Computed values

SrPd2As2 in I4/mmm, P = 8 GPa by LDA -> density of states within about 0.2 eV of the Fermi level 0.343 states/eV per atom
Hf2ZrTi2N5 in Imm2, under biaxial strain of +1% in the (001) plane by PBEsol -> density of states within about 0.2 eV of the Fermi level 0.360 states/eV per atom, energy relative to the unstrained cell 3.580 meV/atom, mean in-plane stress, positive in tension 5.253 GPa
WTiGe2 in Pmm2, -2.25% uniaxial strain along [001], other dimensions held by r²SCAN -> density of states within about 0.2 eV of the Fermi level 0.386 states/eV per atom, mean Fermi velocity 6.397 10⁵ m/s, energy relative to the unstrained cell 6.569 meV/atom, uniaxial stress, positive in tension -5.776 GPa
Au2CuInSn in P3m1, under biaxial strain of -3% in the (11-20) plane by r²SCAN -> density of states within about 0.2 eV of the Fermi level 0.280 states/eV per atom, energy relative to the unstrained cell 8.764 meV/atom, mean in-plane stress, positive in tension -2.869 GPa
TaRuCo2 in P4/mmm by PBEsol -> density of states within about 0.2 eV of the Fermi level 1.073 states/eV per atom, mean Fermi velocity 3.126 10⁵ m/s
Sn2VSe6, sheet by r²SCAN -> density of states within about 0.2 eV of the Fermi level 0.368 states/eV per atom, spin polarisation near the Fermi level 71.98 %, largest spin moment on one atom 1.335 μB
monoclinic Cr3Se4, +2% axial strain in the [010] direction by PBEsol -> density of states within about 0.2 eV of the Fermi level 0.344 states/eV per atom, spin polarisation near the Fermi level 80.99 %, largest spin moment on one atom 3.244 μB [measured: unstrained Cr3Se4 (C2/m): ordered moment 3 μB (for Cr, 4.2 K, Cr II site)]
BaCuP in P63/mmc, +1% uniaxial strain along [0001] by r²SCAN -> density of states within about 0.2 eV of the Fermi level 0.187 states/eV per atom
WMoGe2Si2 in Cmmm by LAK -> density of states within about 0.2 eV of the Fermi level 0.080 states/eV per atom
Zr4InAlC2 in P-6m2 by MS2 -> density of states within about 0.2 eV of the Fermi level 0.297 states/eV per atom
CuInO2 in P3m1 by PBEsol -> density of states within about 0.2 eV of the Fermi level 0.423 states/eV per atom, mean Fermi velocity 1.964 10⁵ m/s
L12 TaIr3 in Pm-3m by WC -> density of states within about 0.2 eV of the Fermi level 0.378 states/eV per atom, mean Fermi velocity 5.895 10⁵ m/s
Nb3V3Sn2 in R32, under biaxial strain of +1.6% in the (0001) plane, other dimensions fixed by WC -> density of states within about 0.2 eV of the Fermi level 1.338 states/eV per atom, energy relative to the unstrained cell 9.464 meV/atom, mean in-plane stress, positive in tension 5.568 GPa
LiLaZn4Ge4 in P4mm, +3% axial strain in the [110] direction by TPSS -> density of states within about 0.2 eV of the Fermi level 0.192 states/eV per atom
CuInAg in I4mm by rSCAN -> density of states within about 0.2 eV of the Fermi level 0.248 states/eV per atom
LuNi5 in P6/mmm, under biaxial strain of -1.2% in the (11-20) plane by PBEsol -> density of states within about 0.2 eV of the Fermi level 1.062 states/eV per atom, spin polarisation near the Fermi level -14.89 %, largest spin moment on one atom 0.301 μB, energy relative to the unstrained cell 3.912 meV/atom, mean in-plane stress, positive in tension -3.954 GPa
TiMoS5 in Pm by PBEsol -> density of states within about 0.2 eV of the Fermi level 0.595 states/eV per atom
PbCaFeBiO6 in F-43m by PBE (remark: doubtful) -> density of states within about 0.2 eV of the Fermi level 0.190 states/eV per atom, spin polarisation near the Fermi level -79.47 %
indium monobismuthide in P4/nmm, +1.2% axial strain in the [001] direction by r2SCAN+D3(BJ) -> density of states within about 0.2 eV of the Fermi level 0.247 states/eV per atom, mean Fermi velocity 6.866 10⁵ m/s
Nd2NiO4 in I4/mmm, under biaxial strain of +2% in the (110) plane by PBEsol -> density of states within about 0.2 eV of the Fermi level 1.884 states/eV per atom, spin polarisation near the Fermi level 90.11 %, largest spin moment on one atom 2.688 μB, energy relative to the unstrained cell 9.950 meV/atom, mean in-plane stress, positive in tension 6.023 GPa [measured: unstrained Nd2NiO4 (low-temperature tetragonal (LTT) Ruddlesden-Popper, P42/ncm): ordered moment 3.2 μB (powder, for Nd, 1.5 K, earlier experiment)]
AuGaTe2 in P-3m1, in the unit cell of AuAlTe2 by r²SCAN -> density of states within about 0.2 eV of the Fermi level 0.420 states/eV per atom, mean Fermi velocity 7.484 10⁵ m/s
CoCuGeSi in Pmc21, -1.2% axial strain in the [010] direction by AM05 -> density of states within about 0.2 eV of the Fermi level 0.300 states/eV per atom, energy relative to the unstrained cell 0.788 meV/atom, uniaxial stress, positive in tension -1.583 GPa
LaCuGa2 in Cmmm, P = 9 GPa by PBEsol -> density of states within about 0.2 eV of the Fermi level 0.725 states/eV per atom
fluorite-type PtIn2 by r²SCAN -> density of states within about 0.2 eV of the Fermi level 0.364 states/eV per atom, mean Fermi velocity 11.90 10⁵ m/s, shear modulus (Hill average) 31.32 GPa, Young's modulus (Hill average) 85.66 GPa, elastic constant C11 145.9 GPa, elastic constant C12 88.45 GPa
GdYSi4 in I-4m2, strained +3.38% in shear between [001] and [100] by r2SCAN+rVV10 -> density of states within about 0.2 eV of the Fermi level 0.389 states/eV per atom, spin polarisation near the Fermi level -1.06 %, largest spin moment on one atom 6.791 μB
CaMgTa2N4 in I-4m2, -0.75% biaxial strain in the (001) plane by PBE -> density of states within about 0.2 eV of the Fermi level 0.272 states/eV per atom, energy relative to the unstrained cell 2.416 meV/atom, mean in-plane stress, positive in tension -4.315 GPa
SbGaPAs in Pmm2 by PBEsol -> density of states within about 0.2 eV of the Fermi level 0.467 states/eV per atom, mean Fermi velocity 5.523 10⁵ m/s
Hf4ZrCN4 in Imm2, under biaxial strain of -1.6% in the (001) plane by LAK -> density of states within about 0.2 eV of the Fermi level 0.267 states/eV per atom
Ag2MnSnS4 in I-42m, -2% biaxial strain in the (001) plane by PBEsol (remark: doubtful) -> density of states within about 0.2 eV of the Fermi level 0.092 states/eV per atom, spin polarisation near the Fermi level 22.75 %
A15 V3Ga in Pm-3n, +2.25% uniaxial strain along [001] by PBE -> density of states within about 0.2 eV of the Fermi level 1.835 states/eV per atom, energy relative to the unstrained cell 2.687 meV/atom, uniaxial stress, positive in tension 2.726 GPa
TiAlAs in Fdd2, under biaxial strain of +3.6% in the (001) plane by MS2 -> density of states within about 0.2 eV of the Fermi level 0.362 states/eV per atom
La2CoSnO6 in Fm-3m by PBE -> density of states within about 0.2 eV of the Fermi level 0.624 states/eV per atom, spin polarisation near the Fermi level -84.33 %, largest spin moment on one atom 2.401 μB